Within HSE06@PBE, a two-dimensional structure of SnPtS4 (P2/m, #10) (1-layer) is found to have an ionization energy of 6.69 eV.

Within PBE+D3(BJ), a two-dimensional structure of Tl2O (R-3m, #166) (1-layer) is found to have an ionization energy of 4.77 eV.

Li4NH (1 1 0) (I41/a, #88) (slab thickness = 6.8 Å) was studied in LAK, where its ionization energy equals 3.44 eV.

Within PBE, the (100) surface of InGaAl2N4 (I-4) (4.6 Å film) is found to have an ionization energy of 4.63 eV.

A (110)-oriented film of NaCl (≈8 Å thick, Na → K substitution at the outermost Na sites) was studied in PBE+rVV10L, where its ionization energy equals 5.60 eV.

Within PBE, a two-dimensional structure of BaSnPCl (remark: doubtful) is found to have an ionization energy of 4.88 eV.

Within SCAN, NaCl-type YbS (0 0 1) (slab thickness = 8.5 Å) (remark: 4f levels left out) is found to have an ionization energy of 5.16 eV.

In experiments on GeSe (orthorhombic (GeS-type, Pnma)), the ionisation energy is 5.47 eV (photoemission). A two-dimensional structure of alpha-GeSe (Pnma, #62) (N = 4 layers) was studied in PBE+rVV10L, where its ionization energy equals 4.53 eV.

Within rVV10, alpha-Sn (1 1 0) (Fd-3m, #227) (film thickness: 7.0 Å, termination: H) is found to have an ionization energy of 4.80 eV.

Within LDA, a two-dimensional structure of W2SSe3 (C2/m, #12) (1-layer) (remark: doubtful) is found to have an ionization energy of 5.67 eV.

When ZnSe (F-43m) is measured, the ionisation energy is 6.82 eV (vacuum-cleaved surface). 4H-ZnSe (10-10) (P63mc, #186) (slab thickness = 3.4 Å) was studied in LDA, where its ionization energy equals 6.03 eV.

ZrHf3O8 (1 0 0) (Cmmm, #65) (slab thickness = 10.3 Å) was studied in r2SCAN, where its ionization energy equals 7.21 eV.